Computed values

Q: What does DFT-PBEsol give for Li3H3P2 in #6?
A: The volume is 13.9 Å³ per atom.

Q: What does DFT-PBEsol give for K2TlAsCl6 in #146 (ε_biax = +1.6% in the (11-20) plane)?
A: The volume is 31.0 Å³ per atom.

Q: What does DFT-PBEsol give for potassium lanthanum sulfide (KLaS2) in #166 (+3% axial strain in the [1-100] direction)?
A: The volume is 28.6 Å³ per atom.
As measured, unstrained KLaS2 (R-3m) has a volume of 28.79 Å³/atom (300 K, diffraction).

Q: What does MS-B86bl give for La2Co2Al in #71?
A: The volume is 20.3 Å³ per atom.

Q: What does PET-MAD-S 1.6 (machine-learned potential) give for ZrRhAl2 in #123?
A: The volume is 16.2 Å³ per atom.

Q: What does BLYP give for BaCo2C2 in #139?
A: The volume is 14.2 Å³ per atom.

Task: estimate the DFT-PBEsol result for BaLaMg2 in #123.
Answer: volume 33.8 Å³ per atom

Q: What does LDA+U give for CoIr3Sb4Te4 in #146?
A: The volume is 21.1 Å³ per atom.

Q: What does DFT-HSE06 give for TaNbRu4Pt2 in I4/mmm?
A: The volume is 14.6 Å³ per atom.

Q: What does DFT (LDA) give for Al2NP in P-4m2 (-2.4% uniaxial strain along [100])?
A: The volume is 14.4 Å³ per atom.

Task: estimate the DFT-PBEsol result for Ge5Sn in #119.
Answer: volume 24.7 Å³ per atom

Task: estimate the MACE-MPA-0 (machine-learned potential) result for Ti2InAl in #119.
Answer: volume 17.7 Å³ per atom

Q: What does DFT-r2SCAN give for Na2YScSe2S2 in #10?
A: The volume is 22.9 Å³ per atom.

Task: estimate the PET-OMat-S (machine-learned potential) result for Ge4Si in #12.
Answer: volume 23.1 Å³ per atom

Task: estimate the r2SCAN+D3(BJ)-ATM+SOC result for Cu3Au-type HfPt3.
Answer: volume 16.0 Å³ per atom
In the lab, HfPt3 (P63/mmc) shows a volume of 15.83 Å³/atom (diffraction).

Task: estimate the HSE06+D3(BJ) result for Ga2SeS in #160 (-0.5% axial strain in the [1-100] direction).
Answer: volume 22.1 Å³ per atom

Q: What does DFT-r2SCAN give for Ca6Se3S2 in #12?
A: The volume is 26.8 Å³ per atom.

Q: What does MACE-MPA-0 (machine-learned potential) give for Mg6Au2Pd in #164?
A: The volume is 18.7 Å³ per atom.

Task: estimate the PET-OMat-S (machine-learned potential) result for Mg5NiO6 in #12.
Answer: volume 9.6 Å³ per atom

Task: estimate the DFT-PBEsol result for TaPt5 in #12.
Answer: volume 15.3 Å³ per atom

Task: estimate the optB88-vdW result for cubic tungsten monocarbide.
Answer: volume 10.7 Å³ per atom
Measurements on WC (P-6m2) find a volume of 10.32 Å³/atom (diffraction).

Task: estimate the DFT-PBEsol result for Fe3GeAl2 in #123.
Answer: volume 11.4 Å³ per atom

Q: What does DFT-r2SCAN give for KSmSe2 in #166?
A: The volume is 30.8 Å³ per atom.

Task: estimate the DFT-r2SCAN result for Hf2GeSb3 in #115.
Answer: volume 22.3 Å³ per atom

Task: estimate the vdW-DF3-opt1 result for Pd2Cd5Cu in #65.
Answer: volume 17.2 Å³ per atom

Q: What does r2SCAN+rVV10 give for Li2SrSe2 in #164?
A: The volume is 22.9 Å³ per atom.

Task: estimate the DFT (LDA) result for C11b Cr2Al in #139 (+1% axial strain in the [100] direction).
Answer: volume 11.9 Å³ per atom

Task: estimate the PET-OMat-S (machine-learned potential) result for LaPt4Al3 in R-3m (+1.5% biaxial strain in the (11-20) plane).
Answer: volume 18.3 Å³ per atom

Task: estimate the DFT-PBEsol result for molybdenum diphosphide (MoP2) in #187.
Answer: volume 16.0 Å³ per atom

Task: estimate the PBEsol+D3 result for GaAl3P2Bi2 in #160.
Answer: volume 25.7 Å³ per atom

Task: estimate the MS-PBEl result for indium sesquioxide (In2O3) in #194.
Answer: volume 13.8 Å³ per atom
Experimentally, In2O3 (R-3c) has a volume of 12.61 Å³/atom (diffraction).

Q: What does DFT-PBEsol give for Sr2LiSi in #38?
A: The volume is 30.4 Å³ per atom.